Task: estimate the GGA-PBEsol result for AlNb2Mo (Fm-3m) (remark: without LO-TO splitting).
Answer: highest-frequency Γ mode without LO–TO splitting 322 cm-1

Q: What does r2SCAN+D3(BJ) give for PtNb2S4Se2 (C2/m) (-2.4% biaxial strain in the (010) plane)?
A: The average DOS within approximately ±0.2 eV of the Fermi level is 0.163 states/eV per atom, the energy relative to the unstrained structure is 9.492 meV per atom and the half-trace of the in-plane stress tensor (compression negative) is -3.352 GPa.

Q: What does PET-OMat-S (machine-learned potential) give for rhombohedral Mo6Al7 (R-3m) (remark: without LO-TO splitting)?
A: The highest-frequency Γ mode without LO–TO splitting is 569 cm-1.

Task: estimate the SCAN result for tetragonal HfCr2In (P4/mmm) (remark: not the ground state).
Answer: heat of formation 0.0 eV/atom

Q: What does GGA-PBEsol give for rhombohedral Fe6C3N2 (R-3m) (under an applied pressure of 2 GPa)?
A: The cell volume per atom is 9 Å^3/atom.

Q: What does HSE give for NiAg2Mn2O6 (R3) (at 4 GPa)?
A: The net magnetic moment μ is 0.2 μB per atom.

Task: estimate the GGA-PBEsol result for monoclinic La3B2C2N2 (C2/m).
Answer: heat of formation -0.8 eV/atom

Task: estimate the vdW-DF-cx result for C6H6S6 (P21/c) (at 6 GPa) (remark: doubtful).
Answer: direction-averaged hole mass mh (harmonic mean) 1.835 mₑ

Q: What does HSE give for PbAu2SiS4 (I222)?
A: The calculated band gap is 2.3 eV.

Task: estimate the HSE result for 2H-InAgO2 (P63/mmc).
Answer: cell volume per atom 15 Å^3/atom
In experiments on InAgO2 (R-3m), the volume is 14.63 Å³/atom (diffraction).

Task: estimate the SevenNet-0 (machine-learned potential) result for RbCl (Fm-3m) (on the lattice of KCl).
Answer: elastic stiffness constant C11 59.95 GPa, elastic stiffness constant C12 5.18 GPa and elastic stiffness constant C44 0.05 GPa
In experiments on unstrained RbCl (Fm-3m), the C11 is 36.09 GPa (single crystal, 304 K), the C12 is 6.2 GPa (single crystal, 300 K) and the C44 is 4.68 GPa.

Task: estimate the GGA-PBEsol result for cubic MnPtNiGa (F-43m) (under an applied pressure of 12 GPa).
Answer: average DOS within approximately ±0.2 eV of the Fermi level 0.604 states/eV per atom, average electron speed at the Fermi level 4.621 10⁵ m/s, spin polarization around the Fermi energy -28.86 % and largest single-site spin moment (m_max) 3.406 μB